DFT results

Experiment gives MnMoO4 (C2/m) a volume of 14.23 Å³/atom (diffraction).
Q: What does GGA-PBEsol give for wolframite-type manganese molybdate (remark: not the ground state)?
A: The volume is 10.9 Å3/atom.

Q: What does r²SCAN give for Cd<sub>5</sub>Y in Cmmm?
A: The volume is 22.8 Å3/atom.

Q: What does PET-OMat-S (machine-learned potential) give for MgZnC in P4/mmm (2 + 2 superlattice)?
A: The volume is 12.6 Å3/atom.

Task: estimate the EAM (force field) result for TiWMoCo in Imm2.
Answer: volume 15.3 Å3/atom

Q: What does MACE-MPA-0 (machine-learned potential) give for MnCu<sub>5</sub> in Amm2 (remark: not the ground state)?
A: The volume is 12.4 Å3/atom.

Q: What does CHGNet 0.3.0 (machine-learned potential) give for CoNiGa<sub>2</sub> in P4/mmm (superlattice, 3/3 stacking)?
A: The volume is 12.1 Å3/atom.

Q: What does optB88-vdW give for CdAs<sub>2</sub> (cadmium diarsenide) in I4<sub>1</sub>22?
A: The volume is 26.5 Å3/atom.

Measurements on BaHI (P4/nmm) find a volume of 28.73 Å³/atom (diffraction).
Q: What does PET-MAD-S 1.6 (machine-learned potential) give for BaHI (barium hydride iodide) in P4/nmm?
A: The volume is 29.0 Å3/atom.

Task: estimate the HSE12s result for YSiGe in P6/mmm (superlattice, 2/2 stacking).
Answer: volume 20.3 Å3/atom

Task: estimate the r²SCAN result for CrRh<sub>5</sub> in P4/mmm.
Answer: volume 13.4 Å3/atom

Q: What does r²SCAN give for Sc<sub>3</sub>Hf in P2<sub>1</sub>/m?
A: The volume is 24.1 Å3/atom.

Experiment gives SrO (Fm-3m) a volume of 14.99 Å³/atom (diffraction).
Task: estimate the HSE06 result for SrO (strontium oxide) in P6<sub>3</sub>/mmc.
Answer: volume 16.9 Å3/atom